With DFT-PBE, we obtain for praseodymium ruthenium zinc boride (PrRu2Zn2B) [P4/mmm] (remark: 4f levels left out) a calculated band gap of 0.00 eV. With r²SCAN+rVV10, we obtain for K2NiC2 [P-3m1] a density of 2.45 g/cm³, an energy above competing phases of 101 meV/atom and a cohesive energy of 4.35 eV/atom. Calculations on K2NaSbS3 [Cc] with DFT-HSE06 yield a calculated least direct gap of 3.46 eV. Calculations on the Sc-Pt-Au-In compound Sc3PtAu2In3 [P-62m] (without spin polarization) with DFT-r2SCAN yield a formation energy of -0.85 eV/atom. Calculations on MgK2SbI [P4/nmm] with DFT-HSE06 yield a calculated least direct gap of 1.83 eV. With r²SCAN+U, we obtain for cuprous ferrite [I-42d] a magnetic moment of 0.00 μB/atom. In experiments on CuFeO2 (delafossite, rhombohedral, R-3m), the saturation moment per atom is 1.25 μB (powder, in a saturating field, 8 K, pulsed-field magnetization). With r²SCAN+rVV10, we obtain for TlSbO3 [P-31m] a density of 5.45 g/cm³, an energy above competing phases of 33 meV/atom and a cohesive energy of 4.14 eV/atom. With DFT-PBE, we obtain for Cs2AuSb [Cmcm] a magnetic moment of 0.00 μB/atom. Calculations on TaK2SbO6 [C2/m] with DFT-r2SCAN yield a magnetic moment of 0.00 μB/atom. Calculations on Rb2TlInCl6 [Fm-3m] with r²SCAN+rVV10 yield a density of 3.58 g/cm³, an energy above competing phases of 65 meV/atom and a cohesive energy of 3.20 eV/atom. With DFT-r2SCAN, we obtain for yttrium platinum gallium germanide (YPt2GaGe) [Cmme] (without spin polarization) a density of 11.27 g/cm³, a cohesive energy of 5.45 eV/atom and a states at Fermi level of 0.458 per eV per atom. Calculations on Si3H3OBr7·H2O [P1] with r²SCAN, of the electrons alone yield a refractive index of 1.592 and a birefringence of 0.033. With DFT-r2SCAN, we obtain for a (100)-oriented MgCu2-type Ru2Th surface a surface energy of 1.72 J/m2. With r²SCANh, we obtain for potassium calcium antimonide (KCaSb) [F-43m] a formation energy of -0.87 eV/atom. With DFT-r2SCAN, we obtain for BaB4O7 [C2] an electronic permittivity by r2SCAN of 3.15. Calculations on Ba2Sb [P4/nmm] with DFT-r2SCAN yield a largest atomic moment of 0.26 μB, a magnetisation of 0.00 T and a lead of parallel spins over the best other order of -6 meV per magnetic atom. Calculations on PdBa8Te5O24 [R3m] with DFT-r2SCAN yield a magnetic moment of 0.05 μB/atom. Calculations on the Mg-Zr compound Mg2Zr [I4/mmm] with DFT-r2SCAN yield a density of 3.47 g/cm³ and a states at Fermi level of 0.34 per eV per atom. Calculations on BaCu2Se2 [Pnma] with r²SCAN+rVV10 yield a formation energy of -1.06 eV/atom. With DFT-r2SCAN, we obtain for Zn3WN4 [P-43m] a volume of 12.1 Å³/atom. Calculations on lithium cobalt oxide (Li5Co3O8) [R-3m] with DFT-r2SCAN yield a density of 4.49 g/cm³, an energy above competing phases of 7 meV/atom, a cohesive energy of 4.54 eV/atom and a states at Fermi level of 0.28 per eV per atom. With DFT-r2SCAN, we obtain for strontium iridium oxide (Sr3Ir2O9) [R-3m] a magnetic moment of 0.00 μB/atom. With r²SCAN+rVV10, we obtain for FeMn2SbO6 [R3] a calculated band gap of 0.78 eV. Calculations on lithium metaborate [P2_1/c] with r²SCAN+rVV10 yield a bulk modulus of 68 GPa. With DFT-r2SCAN, we obtain for the Cu-Ga compound Cu4Ga [I4/m] a density of 8.96 g/cm³, an energy above competing phases of 4 meV/atom, a cohesive energy of 3.76 eV/atom and a states at Fermi level of 0.29 per eV per atom. With DFT-r2SCAN, we obtain for Cs14Cu11O13 [C2] a density of 4.51 g/cm³, an energy above competing phases of 28 meV/atom and a cohesive energy of 3.42 eV/atom. With r²SCANh, we obtain for NaAl3P2Se2 [P-4m2] a magnetic moment of 0.00 μB/atom. Calculations on the Gd-Pd-Bi compound Gd2Pd2Bi [P4/mbm] with DFT-r2SCAN yield a magnetic moment of 0.00 μB/atom. Calculations on the Ti-V-Sn compound Ti3VSn2 [P-6m2] (double counting: fixed, kelvin: 600) with PBEsol+DMFT at 600 K with a fixed double counting yield a magnetic ions' share of the states at the poorer edge of the gap by DMFT, taken as 0 if there is no gap or a wide band sets it of 0.0 %. Calculations on rubidium gadolinium selenide (RbGdSe2) [R-3m] with DFT-r2SCAN yield a density of 5.30 g/cm³, an energy above competing phases of -190 meV/atom and a cohesive energy of 4.46 eV/atom. With DFT-r2SCAN, we obtain for the Mn-Ir-Ga compound Mn8Ir9Ga2 [P4mm] a volume of 14.2 Å³/atom. Calculations on potassium telluride [P6_3/mmc] with DFT-HSE06 yield a calculated least direct gap of 2.24 eV.